DFT results

formula  symmetry  case  experiment  theory  result
monoclinic H3Mn2O4  C2/m, No. 12  -  -  r²SCAN+U+rVV10  atomic volume 8.6 Å3/atom
tetragonal INTh  P4/nmm, No. 129  -  -  optB88-vdW  net spin moment 0.00 μ_B/atom
BaZn(CO3)2  P63/m  -  -  r2SCAN  atomic volume 12.5 Å3/atom
stephanite (Ag5S4Sb)  -  -  density = 6.28 g/cm³ (stephanite, single crystal, X-ray density, X-ray diffraction)  PBE  mass per unit volume 5.87 g cm⁻³; energy above the lowest-energy combination of other phases 18 meV atom⁻¹; cohesive energy 2.86 eV atom⁻¹
tetragonal Hf9Os8Pd2  I4/mmm, No. 139  -  -  PBE  atomic volume 17.3 Å3/atom
Ra3BiO3Br3  Pnma  -  -  HSE06  calculated direct band gap 4.86 eV
tetragonal Al2CaMg2  I4/mmm, No. 139  -  -  r2SCAN  formation energy per atom 0.01 eV atom⁻¹
tetragonal ReTi2  I4/mmm, No. 139  -  -  r2SCAN  B_0 166 GPa
NaYS2  R-3m  compare: mixture  volume = 22.49 Å³/atom (302 K, diffraction)  PBEsol  V_0 (PBEsol) 22.09 Å3/atom; E_form at the PBEsol level -1.896 eV atom⁻¹
rhombohedral Ce4O10Zr  R-3m, No. 166  -  -  r2SCAN  mass per unit volume 6.96 g cm⁻³; energy above the lowest-energy combination of other phases 29 meV atom⁻¹; cohesive energy 7.03 eV atom⁻¹
tetragonal ordered Mg0.75Cd0.25Pt  P4/mmm, No. 123  -  -  r2SCAN  mass per unit volume 12.63 g cm⁻³; cohesive energy 4.40 eV atom⁻¹; total DOS at the Fermi energy 0.225 per eV per atom
Ba3Fe2O7  Ccce  -  -  r²SCAN+U  mass per unit volume 6.23 g cm⁻³; energy above the lowest-energy combination of other phases 17 meV atom⁻¹
tetragonal EuKNaO5Ta  P4/nmm, No. 129  -  -  r2SCAN  mass per unit volume 5.95 g cm⁻³; energy above the lowest-energy combination of other phases -23 meV atom⁻¹; cohesive energy 5.74 eV atom⁻¹
SrB6O10  P1  -  -  r2SCAN  net spin moment 0.00 μ_B/atom
monoclinic InIr2Te4  C2/m, No. 12  -  -  r²SCAN+rVV10  atomic volume 28.1 Å3/atom
tetragonal ordered BiOI0.5Br0.5  P4mm, No. 99  -  BiOI0.5Br0.5 (alloy, P4/nmm): band gap = 1.86 eV (optical absorption edge)  DD-r²SCANH with spin-orbit coupling  calculated energy gap 2.24 eV
BeCN2  P-4m2  -  -  r2SCAN  atomic volume 6.1 Å3/atom
hexagonal AlK2NbO5  P-6m2, No. 187  -  -  PBEsol  mass per unit volume 3.34 g cm⁻³
CoS  F-43m  -  CoS (P63/mmc): density = 5.95 g/cm³, cohesive energy = 4.1 eV per atom  r²SCAN+rVV10  mass per unit volume 4.34 g cm⁻³; cohesive energy 4.53 eV atom⁻¹
Li3FeN2  Ibam  -  -  PBE  calculated direct band gap 0.90 eV
trigonal HfS2Se4Zr2  P3m1, No. 156  -  -  r²SCAN+rVV10  calculated energy gap 0.60 eV
tetragonal Al3B2O20P5  I-4, No. 82  -  -  r2SCAN  net spin moment 0.00 μ_B/atom
cubic RhTeY  F-43m, No. 216  -  -  r²SCAN+rVV10  shear modulus G 50 GPa; Young's modulus 131 GPa
orthorhombic I2Pb  Pnma, No. 62  -  -  r²SCAN+rVV10  net spin moment 0.00 μ_B/atom
rhombohedral GeHfN2  R3m, No. 160  -  -  PBE  net spin moment 0.00 μ_B/atom
K2PtBr4  P4/mmm  -  -  r2SCAN  mass per unit volume 4.14 g cm⁻³; energy above the lowest-energy combination of other phases 10 meV atom⁻¹; cohesive energy 3.11 eV atom⁻¹
YMgNi4  F-43m  -  -  r2SCAN  mass per unit volume 6.90 g cm⁻³; energy above the lowest-energy combination of other phases -46 meV atom⁻¹; cohesive energy 4.41 eV atom⁻¹; total DOS at the Fermi energy 0.60 per eV per atom
orthorhombic AuF4Tl  Immm, No. 71  -  -  r2SCAN  net spin moment 0.00 μ_B/atom
cubic Cl2Hg3Te2  I213, No. 199  -  volume = 29.01 Å³/atom (diffraction)  PBE  atomic volume 32.4 Å3/atom
ZrMnBe  Imma  -  -  r²SCAN+rVV10  formation energy per atom -0.12 eV atom⁻¹
orthorhombic InPtY  Pnma, No. 62  -  -  PBE  net spin moment 0.00 μ_B/atom
orthorhombic As2Te3  Pnma, No. 62  -  As2Te3 (C2/m): cohesive energy = 2.64 eV per atom (heats of formation); As2Te3 (monoclinic, C2/m): density = 6.25 g/cm³  r²SCAN+rVV10  mass per unit volume 5.51 g cm⁻³; cohesive energy 2.69 eV atom⁻¹